Simulation summary

Ir2PtNiSi4 [Amm2, orthorhombic], at the lattice parameters of Co2PtNiSi4; r²SCAN; theoretical E_g 0.00 eV
wurtzite GaP [P6_3mc, hexagonal], P = 4 GPa; HSE06; theoretical E_g 2.18 eV; vs measured: GaP (wurtzite, P63mc): band gap = 2.13 eV (nanostructure, 4 K)
AgHg2GaS2Se2 [Cm], on the lattice of AgCd2GaS2Se2; HSE06; theoretical E_g 0.66 eV
LiNbO3-type MgTiO3 [R3c, rhombohedral], +2.25% uniaxial deformation along [1-100]; HSE06; theoretical E_g 5.14 eV; vs measured: unstrained MgTiO3 (R-3): band gap = 3.7 eV (298 K)